Computed values

monoclinic Cu₂GeSe₃ [Cc], (010) slab, 11.9 Å film / PBEsol+D3(BJ) / electron affinity: 4.6 eV
hexagonal CuInS₂ [P6₃/mmc] / PBE / volume: 24 Å³ per atom [experimental value: CuInS2 (I-42d): volume 21.20 Å³/atom (diffraction)]
cubic Cs₂SnI₆ [Fm3̄m] / PBE / lattice constant a: 12.04 Å / density: 4.358 g/cm³ / mean distance to the nearest neighbour: 3.210 Å / shortest distance between two atoms: 2.910 Å [experimental value: a = 11.628 Å (cubic, powder, 298 K, XRD Rietveld refinement)]
BiSbSe₃, neutral vacancy on the selenium sublattice (next to 3 Bi and 3 Sb) in a sheet, 35-atom cell / HSEsol (remark: doubtful) / electron affinity: 4.7 eV
monoclinic Sn₄Ge₃ [C2/m], (110) slab, 8.0 Å film / PBEsol / mean distance to the nearest neighbour: 2.786 Å / distance between the film's outermost nuclei: 6.444 Å / shortest distance between two atoms: 2.667 Å
rhombohedral Al₂NP [R3m], (112̄0) slab, 6.9 Å film / HSE06 / calculated band gap: 2.2 eV
orthorhombic ZrTiO₄ [P2₁2₁2], (001) slab, 11.4 Å film / PBE+U / ionization potential: 4.7 eV
GaBSb2 [P3m1], neutral B vacancy (site 1 of 2), 32-atom cell / r2SCAN / mean outward shift of the defect site's first shell of neighbours: -0.238 Å / largest shift of a host atom: 1.461 Å
SiC [P63/mmc], (10-10) surface, 4.9 Å film / PBE (remark: doubtful: it includes the strain energy of another functional's geometry) / surface energy: 2.6 J/m² [experimental value: SiC (phase not stated): mean surface energy 2.8 J/m² (ceramic)]
triclinic CaMgGe₄O₁₀ [P1] / revPBE+D3(BJ) (remark: doubtful: it includes the strain energy of another functional's geometry) / energy of mixing from CaGe2O5 and MgGe2O5 in the P-1 structure: 18.53 meV/atom
tetragonal InGa₄As₅ [I4̄] / GFN1-xTB (tight binding) / volume: 24 Å³ per atom
LiAgBa2F6 [Fm-3m] / r2SCAN (remark: doubtful) / hole mass (harmonic mean over directions): 3.602 m_e
Nb2CN [Imm2] / PBEsol / formation energy: -0.8 eV per atom
Ni3TeP3Cl3 [R3] / LDA (remark: doubtful: it includes the strain energy of another functional's geometry) / formation energy: -0.3 eV per atom
HfTiN2 [Pmmn], (001) surface, 10.5 Å film / PBE / density of states within about 0.2 eV of the Fermi level: 0.428 states/eV per atom
monoclinic ZrPt₃Si₄ [Pm] / PBE / density of states within about 0.4 eV of the Fermi level: 0.478 states/eV per atom
orthorhombic Mg₆SnAs [Amm2], silver-on-magnesium substitution (next to 10 Mg and 2 Sn), 8.33% Ag / PBEsol / lattice constant a: 5.015 Å / lattice constant b: 5.977 Å / lattice constant c: 11.42 Å / mean distance from the doped site to its 12 nearest neighbours: 3.078 Å / change in volume per atom: -2.777 %
TaMo3S5Se3 [P3m1], In substituting for Mo (next to 6 S), 11.1% In / rev-vdW-DF2 (remark: doubtful) / largest spin moment on one atom: 0.051 μB
C54-TiSi₂ / PBE / volume: 14 Å³ per atom [experimental value: volume 14.14 Å³/atom (diffraction)]
monoclinic ZrO₂ [P2₁/c], (001) slab, 7.8 Å film / SevenNet-0 (machine-learned potential) / surface energy: 1.2 J/m² [experimental value: ZrO2 (monoclinic, P21/c): mean surface energy 1.9 J/m² (surface enthalpy, derived from calorimetric data)]
Ga2PSb [R3m], (11-20) surface, 4.1 Å film / PBE / ionization potential: 5.2 eV
W2MoSi6 [C2/m], (100) surface, 11.8 Å film / PBEsol (remark: doubtful: it includes the strain energy of another functional's geometry) / surface energy: 2.8 J/m²
orthorhombic GaBO₂S [Ima2], (010) slab, 18.0 Å film / PBEsol / surface energy: 0.5 J/m²
PdPb2 [I4/mcm] / r2SCAN / volume: 24 Å³ per atom [experimental value: volume 22.95 Å³/atom (diffraction)]